We ran HSE06 on Mo2Te3Se (space group P3m1) and found that its high-frequency dielectric constant is 14.5, its refractive index n is 3.81, its birefringence Δn is 1.423, its sub-bandgap reflectance is 0.342 and its electronic contribution to the polarizability is 28.5 Å³ per formula unit. We ran HSE06 on ScIn₂CrO₆ (space group #146) and found that its high-frequency dielectric constant is 4.34, its refractive index n is 2.08, its birefringence Δn is 0.052, its sub-bandgap reflectance is 0.124 and its electronic contribution to the polarizability is 14.6 Å³ per formula unit. When FeMoO₄Cl (space group #129) is calculated with r2SCAN+U and HSE06, the high-frequency dielectric constant is 3.89, the ionic dielectric constant ε_ion is 6.25, the refractive index n is 1.97, the birefringence Δn is 0.061, the sub-bandgap reflectance is 0.107 and the electronic contribution to the polarizability is 13.9 Å³ per formula unit. We ran HSE06 on AgGaP₂Se₆ (space group #163) and found that its high-frequency dielectric constant is 7.73, its refractive index n is 2.78, its birefringence Δn is 0.678, its sub-bandgap reflectance is 0.222 and its electronic contribution to the polarizability is 38.9 Å³ per formula unit. When LaCr3(BO3)4 (space group R32) is calculated with HSE06, the high-frequency dielectric constant is 3.74, the refractive index n is 1.93, the birefringence Δn is 0.094, the sub-bandgap reflectance is 0.101 and the electronic contribution to the polarizability is 22.8 Å³ per formula unit. When LaAgTeS (space group #166) is calculated with r2SCAN and r2SCAN+rVV10, the high-frequency dielectric constant is 7.95, the ionic dielectric constant ε_ion is 7.36, the refractive index n is 2.82, the birefringence Δn is 0.003, the sub-bandgap reflectance is 0.227 and the electronic contribution to the polarizability is 18.5 Å³ per formula unit. We ran r2SCAN and r2SCAN+rVV10 on huangite CaAl₆(SO₄)₄(OH)₁₂ and found that its high-frequency dielectric constant is 2.56, its ionic dielectric constant ε_ion is 4.00, its refractive index n is 1.60, its birefringence Δn is 0.019, its sub-bandgap reflectance is 0.053 and its electronic contribution to the polarizability is 37.5 Å³ per formula unit. When Ba₅SnTe₆ (space group #12) is calculated with HSE06, the high-frequency dielectric constant is 6.41, the refractive index n is 2.53, the birefringence Δn is 0.005, the sub-bandgap reflectance is 0.188 and the electronic contribution to the polarizability is 76.2 Å³ per formula unit. We ran r2SCAN and HSE06 on Ca₃Cu₃(AsO₄)₄ (space group #14) and found that its high-frequency dielectric constant is 3.12, its ionic dielectric constant ε_ion is 11.0, its refractive index n is 1.77, its birefringence Δn is 0.072, its sub-bandgap reflectance is 0.077 and its electronic contribution to the polarizability is 33.9 Å³ per formula unit. When YAgSnSe₃ (space group #63) is calculated with r2SCAN (remark: has imaginary modes), the high-frequency dielectric constant is 11.3, the refractive index n is 3.36, the birefringence Δn is 0.348, the sub-bandgap reflectance is 0.293, the electronic contribution to the polarizability is 27.7 Å³ per formula unit and the frequency of the highest polar LO mode is 214 cm-1. We ran HSE06 on Sr₂GaNbO₆ (space group #87) and found that its high-frequency dielectric constant is 4.18, its refractive index n is 2.04, its birefringence Δn is 0.007, its sub-bandgap reflectance is 0.118 and its electronic contribution to the polarizability is 15.1 Å³ per formula unit. We ran r2SCAN+U and HSE06 on BaW₂O₆ (space group #12) and found that its high-frequency dielectric constant is 4.20, its ionic dielectric constant ε_ion is 9.33, its refractive index n is 2.05, its birefringence Δn is 0.484, its sub-bandgap reflectance is 0.118 and its electronic contribution to the polarizability is 17.4 Å³ per formula unit. When Ca₂MgAs₂ (space group #36) is calculated with r2SCAN and r2SCAN+rVV10, the high-frequency dielectric constant is 7.78, the ionic dielectric constant ε_ion is 7.01, the refractive index n is 2.79, the birefringence Δn is 0.019, the sub-bandgap reflectance is 0.223 and the electronic contribution to the polarizability is 20.7 Å³ per formula unit. We ran HSE06 on FeO (space group #12) and found that its high-frequency dielectric constant is 4.77, its refractive index n is 2.18, its birefringence Δn is 0.065, its sub-bandgap reflectance is 0.138 and its electronic contribution to the polarizability is 2.76 Å³ per formula unit. As measured, FeO (Fm-3m) has an electronic permittivity of 11.13 (298 K, IR reflectivity). As measured, FeO (cubic, Fm-3m) has a refractive index of 2.32 (at 589 nm, 298 K). We ran HSE06 on AgAlTe₂ (space group #31) and found that its high-frequency dielectric constant is 8.03, its refractive index n is 2.83, its birefringence Δn is 0.045, its sub-bandgap reflectance is 0.229 and its electronic contribution to the polarizability is 20.4 Å³ per formula unit. We ran r2SCAN+U and HSE06 on SrGeVO₅ (space group #15) (remark: has imaginary modes) and found that its high-frequency dielectric constant is 4.34, its refractive index n is 2.08, its birefringence Δn is 0.322, its sub-bandgap reflectance is 0.123, its electronic contribution to the polarizability is 12.6 Å³ per formula unit and its frequency of the highest polar LO mode is 867 cm-1. We ran r2SCAN and r2SCAN+rVV10 on SnS (space group #36) and found that its high-frequency dielectric constant is 12.0, its ionic dielectric constant ε_ion is 16.8, its refractive index n is 3.46, its birefringence Δn is 0.164, its sub-bandgap reflectance is 0.304 and its electronic contribution to the polarizability is 9.26 Å³ per formula unit. When SnS (Pnma) is measured, the electronic permittivity is 19 (single crystal, along b, 300 K, oscillator fit to polarised far-infrared reflectivity). When SnS (orthorhombic) is measured, the refractive index is 3.6 (single crystal, infrared, extrapolated to zero wavelength, excluding lattice and free-carrier parts, infrared reflection). We ran r2SCAN and r2SCAN+rVV10 on BaSr₃Te₄ (space group #221) and found that its high-frequency dielectric constant is 5.38, its ionic dielectric constant ε_ion is 5.45, its refractive index n is 2.32, its birefringence Δn is 0.000, its sub-bandgap reflectance is 0.158 and its electronic contribution to the polarizability is 43.9 Å³ per formula unit. When YMg₂Cr₃S₈ (space group #166) is calculated with HSE06, the high-frequency dielectric constant is 6.11, the refractive index n is 2.47, the birefringence Δn is 0.139, the sub-bandgap reflectance is 0.180 and the electronic contribution to the polarizability is 42.6 Å³ per formula unit. We ran r2SCAN on Lu11Y5O24 (space group C2) and found that its high-frequency dielectric constant is 3.83, its ionic dielectric constant ε_ion is 8.95, its refractive index n is 1.96, its birefringence Δn is 0.001, its sub-bandgap reflectance is 0.105 and its electronic contribution to the polarizability is 65.8 Å³ per formula unit. We ran HSE06 on ZnPd₃O₆ (space group #65) and found that its high-frequency dielectric constant is 9.47, its refractive index n is 3.08, its birefringence Δn is 0.353, its sub-bandgap reflectance is 0.260 and its electronic contribution to the polarizability is 19.3 Å³ per formula unit. We ran r2SCAN on NaNb₃O₈ (space group #59) and found that its high-frequency dielectric constant is 3.96, its ionic dielectric constant ε_ion is 12.6, its refractive index n is 1.99, its birefringence Δn is 0.251, its sub-bandgap reflectance is 0.109 and its electronic contribution to the polarizability is 20.2 Å³ per formula unit. We ran r2SCAN+U and HSE06 on SrCoAs₂O₇ (space group #14) and found that its high-frequency dielectric constant is 3.00, its ionic dielectric constant ε_ion is 4.93, its refractive index n is 1.73, its birefringence Δn is 0.015, its sub-bandgap reflectance is 0.072 and its electronic contribution to the polarizability is 14.5 Å³ per formula unit. When MgGa2GeN4 (space group I-42m) is calculated with r2SCAN, the high-frequency dielectric constant is 5.13, the ionic dielectric constant ε_ion is 4.17, the refractive index n is 2.27, the birefringence Δn is 0.033, the sub-bandgap reflectance is 0.150 and the electronic contribution to the polarizability is 12.8 Å³ per formula unit. We ran HSE06 on Sr₄OCl₆ (space group #186) and found that its high-frequency dielectric constant is 2.91, its refractive index n is 1.70, its birefringence Δn is 0.007, its sub-bandgap reflectance is 0.068 and its electronic contribution to the polarizability is 25.6 Å³ per formula unit. When NaTaN₂ (space group #166) is calculated with HSE06, the high-frequency dielectric constant is 7.02, the refractive index n is 2.65, the birefringence Δn is 0.965, the sub-bandgap reflectance is 0.204 and the electronic contribution to the polarizability is 7.58 Å³ per formula unit. We ran r2SCAN on Ba3Y4O9 (space group R32) and found that its high-frequency dielectric constant is 3.90, its refractive index n is 1.98, its birefringence Δn is 0.023, its sub-bandgap reflectance is 0.107, its electronic contribution to the polarizability is 32.0 Å³ per formula unit and its frequency of the highest polar LO mode is 664 cm-1. When BaMgAsF (space group #129) is calculated with HSE06, the high-frequency dielectric constant is 5.48, the refractive index n is 2.34, the birefringence Δn is 0.363, the sub-bandgap reflectance is 0.161 and the electronic contribution to the polarizability is 13.3 Å³ per formula unit. We ran HSE06 on GdScO3 (space group R-3) and found that its high-frequency dielectric constant is 3.99, its refractive index n is 2.00, its birefringence Δn is 0.055, its sub-bandgap reflectance is 0.111 and its electronic contribution to the polarizability is 7.96 Å³ per formula unit. In experiments on GdScO3 (Pnma), the refractive index is 2.17 (film, ellipsometry at 400 nm). We ran HSE06 on Ru₂SeS₃ (space group #4) and found that its high-frequency dielectric constant is 12.3, its refractive index n is 3.50, its birefringence Δn is 0.048, its sub-bandgap reflectance is 0.309 and its electronic contribution to the polarizability is 17.7 Å³ per formula unit. We ran HSE06 on Be₂TeSe (space group #115) and found that its high-frequency dielectric constant is 6.23, its refractive index n is 2.50, its birefringence Δn is 0.002, its sub-bandgap reflectance is 0.183 and its electronic contribution to the polarizability is 12.1 Å³ per formula unit. We ran HSE06 on Zn₃BeTe₄ (space group #121) and found that its high-frequency dielectric constant is 7.23, its refractive index n is 2.69, its birefringence Δn is 0.008, its sub-bandgap reflectance is 0.210 and its electronic contribution to the polarizability is 34.2 Å³ per formula unit.